compound  symmetry  case  method  remark  result  experiment
CaCl2-type CaBr₂  Pnnm  -  DFT-PBEsol  -  electron effective mass m* 0.78 m₀  -
cristobalite-type BPO4  I-4  +2% biaxial strain in the (100) plane  PBEsol+D3  -  direction-averaged hole mass mh (harmonic mean) 4.029 m₀; E(ε) − E(0) 5.337 meV/atom; mean biaxial stress (tension positive) 4.215 GPa  -
rock salt SrS  -  -  DFT (LDA)  -  direction-averaged hole mass mh (harmonic mean) 0.481 m₀; polycrystalline shear modulus in the Voigt-Reuss-Hill approximation 37.09 GPa; modulus of elasticity (Hill average) 91.90 GPa; C11 137.8 GPa; C12 19.05 GPa  -
SrSi2  P6/mmm  -  MACE-MPA-0 (machine-learned potential)  -  formation enthalpy -0.3 eV atom⁻¹  SrSi2 (I41/amd): formation enthalpy = -120.9 kJ/mol (298 K, Knudsen effusion mass spectrometry and weight loss)
IrCuAl₂  P4/mmm  -  DFT (r2SCAN)  -  bulk modulus B 184 GPa  -
TaMoCN  P3m1  -  MACE-MPA-0 (machine-learned potential)  -  mean atomic volume 11 Å³/atom  -
cubic GaAs  -  uniaxially strained by +2.4% along [110]  DFT-PBEsol  -  computed band-gap energy 0.2 eV  unstrained GaAs (sphalerite, F-43m): band gap = 1.43 eV (at Γ)
K4IF3  Pm-3m  -  DFT-PBE  -  electron effective mass m* 0.51 m₀  -
Ca₂ZnN₂  I4/mmm  -  DFT (LDA)  -  mean atomic volume 15 Å³/atom  volume = 16.26 Å³/atom (diffraction)
MgZnTe₂  P4̄m2  (001) in-plane biaxial strain of +1%  DFT-PBE  -  direction-averaged hole mass mh (harmonic mean) 0.292 m₀  -
PtCu₃  Pm3̄m  -  DFT-PBE  -  density of states within about 0.2 eV of the Fermi energy 0.426 states/eV per atom  -
BN  F-43m  +2% biaxial strain in the (001) plane  SevenNet-l3i5 (machine-learned potential)  -  mean atomic volume 6 Å³/atom  unstrained BN (F-43m): volume = 5.91 Å³/atom (diffraction)
alpha-Sn  Fd3̄m  (001) in-plane biaxial strain of +1.5%  DFT-PBEsol  without LO-TO splitting  ω_max(Γ) 179 cm⁻¹  Sn (diamond cubic (alpha-Sn), Fd-3m): highest zone-centre phonon = 198 cm⁻¹ (film, 300 K, Raman spectroscopy)
hcp Lu  -  -  DFT-PBE  without LO-TO splitting  ω_max(Γ) 121 cm⁻¹  -
CaCuS₂  P4/mmm  -  DFT (LDA)  doubtful  density of states within about 0.2 eV of the Fermi energy 0.317 states/eV per atom  -
tetragonal CsO₂  -  (110) in-plane biaxial strain of +1%  DFT (r2SCAN)  -  density of states within about 0.2 eV of the Fermi energy 2.209 states/eV per atom; average vF 0.875 10⁵ m/s; direction-averaged Drude plasma frequency 1.728 eV; direction-averaged ρλ 14.66 10⁻¹⁶ Ω m²; E(ε) − E(0) 1.040 meV/atom; mean biaxial stress (tension positive) 0.553 GPa  -